DFT results

r²SCAN+D3(BJ)-ATM run on ZrSe2 (space group R-3m), sheet, 2 layers finished: electron affinity χ = 5.23 eV; vs expt.: ZrSe2 (P-3m1): electron affinity = 5.02 eV ((001) face, photoemission threshold minus known band gap)
LAK run on MgBe₂P₂ (space group P3̄m1), (112̄0) surface plane, film 10.9 angstroms in thickness finished: electron affinity χ = 3.52 eV
DFT (r2SCAN) run on Sn5GeSe6 (space group C2/m), (010) surface, 12.5 Å film finished: electron affinity χ = 3.75 eV
hybrid DFT (HSE06) run on La3CuO6 (space group P2/m), (110) surface, 12.6 Å film finished: electron affinity χ = 3.86 eV
DFT (PBEsol) run on ordered TlBr₀.₈I₀.₂ (space group C2/m), (110) surface plane, film 8.9 angstroms in thickness finished: electron affinity χ = 2.84 eV
hybrid DFT (HSE06) run on Rb₂PdH₄ (space group P4₂/mnm), (100) surface plane, film 11.6 angstroms in thickness finished: electron affinity χ = 1.11 eV
DFT-LDA run on LiCaAs (space group Pnma), (001) surface, 3.9 Å film finished: electron affinity χ = 2.08 eV
vdW-DF run on NaP, film, in (001) orientation,, with a thickness of about 10 Å finished: electron affinity χ = 1.19 eV
HSE12 run on HfSe2 (space group R-3m), sheet, 2 layers finished: electron affinity χ = 4.83 eV
BLYP run on Pb₂CdSeTe₂ (space group P3m1), (112̄0) surface plane, film 10.9 angstroms in thickness finished: electron affinity χ = 3.56 eV
DFT (PBEsol) run on RbSb (space group P2₁2₁2₁), (100) surface plane, film 10.8 angstroms in thickness finished: electron affinity χ = 2.94 eV
HISS run on Ga₅NP₃As (space group R3m), (112̄0) surface plane, film 5.6 angstroms in thickness finished: electron affinity χ = 4.53 eV
DFT (PBEsol) run on CeSiO₄ (space group I4₁/amd), (110) surface plane, film 9.9 angstroms in thickness finished: electron affinity χ = 5.83 eV
DFT (r2SCAN) run on alpha-Li₂IrO₃, (010) surface plane, film 8.4 angstroms in thickness finished: electron affinity χ = 5.29 eV
hybrid DFT (HSE06) run on VO2 (space group P-1), (010) surface, 15.0 Å film (remark: doubtful) finished: electron affinity χ = 4.64 eV
rVV10 run on MgSnO₂ (space group Pmm2), ultrathin sheet, 2 monolayers (remark: doubtful) finished: electron affinity χ = 2.51 eV